First-principles data

C20H8F12N2O8Ru2 (P-1, no. 2) by r2SCAN+rVV10 → bulk over shear modulus 2.30, longitudinal sound speed 3.06 km/s, transverse sound speed 1.60 km/s, mean sound speed 1.79 km/s, Debye temperature 236 K, minimum lattice thermal conductivity 0.68 W/(m K)
Pd8Ga2Bi (C2/m) by DFT-r2SCAN → colour CIELAB (L*) 81, colour CIELAB (a*) 0.00, colour CIELAB (b*) 6, colour CIELAB (C*) 6
C2H8NO3P (P2_12_12_1, no. 19) by r2SCAN+rVV10 → volume 8.4 Å³/atom; vs lab value: volume 8.75 Å³/atom (150 K, diffraction)
Cr2GaCsO8 (P-3m1, no. 164) by DFT-r2SCAN → electron mass (in the ab plane) 5.1 m_e, electron mass (along c) 11 m_e
Nb4VGe3 (I4/mcm) by DFT-r2SCAN (remark: metallic, and in good metals electrons carry most of the heat) → bulk over shear modulus 1.72, longitudinal sound speed 6.29 km/s, transverse sound speed 3.60 km/s, mean sound speed 4.00 km/s, Debye temperature 472 K, minimum lattice thermal conductivity 1.2 W/(m K)
InZrTe2 (P-3m1) by r2SCAN+rVV10 → permittivity at 633 nm (ε1) 1.7, permittivity at 633 nm (ε2) 10
CrSnP2O8 (P2_1/m, no. 11) by r2SCAN+U shifted to the HSE06 gap → computed onset above band gap 0.52 eV, onset of direct absorption at 10 per μm 6.37 eV, direct absorption at 589 nm 0.42 per μm, efficiency of an ideal solar cell 0.5 μm thick by direct absorption 13.7 %
Al2Co9Nb (P4/mmm, no. 123) by DFT-r2SCAN → mean interband ε2 from 800 to 2500 nm 38
Zn2Ba2Sb3 (C2/m, no. 12) by r2SCAN+rVV10 → mean Bader charge (Ba) 1.29 e, mean Bader charge (Zn) 0.27 e, mean Bader charge (Sb) -1.04 e
RaSn2O4H2 (P2_1/m, no. 11) by r2SCAN+rVV10 → electron mass (at 3° from the normal to the bc plane) 0.59 m_e, electron mass (at 3° from c) 1.0 m_e, electron mass (along b) 1.1 m_e
CaMnFeC2 (I-4m2) by DFT-r2SCAN → interband ε2 (0.5 eV) 39, interband ε2 (0.75 eV) 20, interband ε2 (1 eV) 14, interband ε2 (1.25 eV) 16, interband ε2 (1.5 eV) 13, interband ε2 (2 eV) 9.7
MnV2P3O12 (C2/c, no. 15) by DFT-HSE06 → computed gap of one spin 4.34 eV